{"compound": "potassium telluride", "space_group": "Fm3̄m", "method": "HSE06", "calculated lowest direct bandgap [eV]": 2.99}
{"compound": "Tl2(OH)Cl", "space_group": "P21/m", "method": "vdW-DF-cx", "heat of formation [eV atom⁻¹]": -0.90}
{"compound": "NaCl-type zirconium monoarsenide", "method": "phonons alone in PBEsol, at 300 K", "electronic mean free path ℓ at T = 300 K [nm]": 3.1}
{"compound": "Hf₂AcKO₆", "space_group": "Pmn2₁", "system": "temperature: 300", "method": "r2SCAN", "r2SCAN-BTE phonon thermal conductivity at 300 K, maximised over all directions [W/(m K)]": 2.42, "isotropic average of the lattice thermal conductivity tensor at 300 K without isotopic disorder (phonon Boltzmann equation, r2SCAN meta-GGA) [W/(m K)]": 2.30, "r2SCAN BTE 4ph share of heat-carrying phonon scattering at T = 300 K [%]": 11, "phonon MFP at 50% of cumulative κ_L at 300 K from the Boltzmann transport equation with r2SCAN [nm]": 3.9}
{"compound": "Heusler GaCu₂Sc", "method": "r2SCAN", "net spin moment [μB per atom]": 0.00}
{"compound": "Zr₂HS₃Br₃", "space_group": "Cm", "method": "HSE06", "calculated lowest direct bandgap [eV]": 2.56}
{"compound": "Ir4PtBe7", "space_group": "P4/mmm", "method": "PBE", "mass per unit volume [g cm⁻³]": 13.39, "formation energy with respect to competing phases [meV atom⁻¹]": -39, "cohesive energy [eV atom⁻¹]": 5.69, "D(E_F) [per eV per atom]": 0.28}
{"compound": "InFe₈Zr₃", "space_group": "P4̄m2", "method": "r2SCAN", "mass per unit volume [g cm⁻³]": 7.84, "formation energy with respect to competing phases [meV atom⁻¹]": 12, "cohesive energy [eV atom⁻¹]": 4.90, "D(E_F) [per eV per atom]": 0.52}
{"compound": "SnGeO₃", "space_group": "P3̄1m", "method": "r2SCAN", "hole effective mass in the heaviest direction [m_0]": 1.41, "splitting between the top two valence bands at the VBM [eV]": 1.18, "minimum energy separation to the next conduction band for states near the CBM [eV]": 0.68, "closest approach in energy of the top valence band to the next lower band around the VBM [eV]": 0.92}
{"compound": "In₆Pt₂Pd", "space_group": "P3̄m1", "method": "r2SCAN", "hyperbolic bandwidth [eV]": 0.00, "chroma C*": 20, "CIELAB L*": 82, "CIELAB red–green component": 10, "colour coordinate b*": 17, "smallest principal plasma frequency ħω_p [eV]": 7.34}
{"compound": "MgAgAs-type SnAuLu", "method": "BEEF-vdW", "V/N [A^3/atom]": 25.2, "observed": "volume = 23.58 Å³/atom (diffraction)"}
{"compound": "PtMoW₂", "space_group": "P2₁/m", "method": "r2SCAN", "net spin moment [μB per atom]": 0.00}
{"compound": "Be₂Th₂I", "space_group": "P6₃/mmc", "method": "r2SCAN", "heat of formation [eV atom⁻¹]": -0.41}
{"compound": "Ga₂Cu₂Te₃S", "space_group": "Cm", "method": "r2SCAN+rVV10", "mass per unit volume [g cm⁻³]": 5.73, "formation energy with respect to competing phases [meV atom⁻¹]": 53, "cohesive energy [eV atom⁻¹]": 3.48}
{"compound": "Cu₂SmLiP₂", "space_group": "P3̄m1", "method": "r2SCAN", "mass per unit volume [g cm⁻³]": 6.23, "formation energy with respect to competing phases [meV atom⁻¹]": -48, "D(E_F) [per eV per atom]": 0.06}
{"compound": "SnPtYb", "space_group": "P6̄2m", "method": "PBEsol", "electron–phonon coupling constant times mean square phonon energy [meV²]": 34, "logarithmic average phonon frequency ω_log [meV]": 9.9}
{"compound": "ScNaS₂", "space_group": "Fd3̄m", "method": "r2SCAN", "net spin moment [μB per atom]": 0.00}
{"compound": "rock-salt indium monoselenide", "method": "PBEsol with the coupling to phonons", "linear specific heat coefficient [mJ/(mol K²)]": 4.69}
{"compound": "CaSrN", "space_group": "R3̄m", "method": "optB86b-vdW", "heat of formation [eV atom⁻¹]": -0.79}
{"compound": "PbBi2Po4", "space_group": "R-3m", "method": "r2SCAN+rVV10", "mass per unit volume [g cm⁻³]": 9.31, "cohesive energy [eV atom⁻¹]": 2.77}
{"compound": "ZrBrCl₄", "space_group": "P1̄", "method": "HSE06", "calculated energy gap [eV]": 3.11}
{"compound": "InCdLiS₂", "space_group": "R3m", "method": "r2SCAN", "mass per unit volume [g cm⁻³]": 4.47}
{"compound": "Cs₃SbSe₃", "space_group": "P2₁3", "method": "r2SCAN+rVV10", "V/N [A^3/atom]": 41.9, "observed": "volume = 42.44 Å³/atom (diffraction)"}
{"compound": "aluminum hydride", "space_group": "R3̄c", "method": "r2SCAN", "maximum phonon frequency ω_max at the Gamma point (no NAC) [1/cm]": 2069, "lowest optical phonon frequency [1/cm]": 332, "ν(H) for oscillation in unison with its own images [1/cm]": 1216}
{"compound": "CdLa₂", "space_group": "I4/mmm", "method": "r2SCAN", "heat of formation [eV atom⁻¹]": -0.26}
{"compound": "cesium oxotetrafluorovanadate(V)", "space_group": "P4", "method": "r2SCAN+rVV10", "V/N [A^3/atom]": 17.7, "observed": "CsVOF4 (Pnma): volume = 17.43 Å³/atom (diffraction)"}
{"compound": "monoclinic aluminum niobate", "space_group": "C2/m", "method": "r2SCAN+D4", "calculated energy gap [eV]": 4.05}
{"compound": "Sn₆NiLu₂", "space_group": "Cmmm", "method": "r2SCAN, for the best-conducting or the mean polarisation", "lowest plasmon resonance energy (max-conductivity or avg. polarization) [eV]": 14.47}
{"compound": "NaKTeO₃", "space_group": "R3c", "method": "a fit to the RPA's screening (on r2SCAN's bands)", "screening parameter [Å⁻¹]": 1.32}
{"compound": "In₂P₂O₇", "space_group": "P2₁/c", "method": "HSE06", "calculated energy gap [eV]": 4.84}
{"compound": "ilmenite sodium antimonate", "method": "DD-r2SCANH with spin-orbit coupling", "DD-r2SCANH minimum direct gap minus fundamental gap [eV]": 0.15}
{"compound": "Re₂LiCsO₈", "space_group": "P3̄m1", "method": "r2SCAN", "electronic dielectric permittivity ε_el (r2SCAN meta-GGA)": 2.47}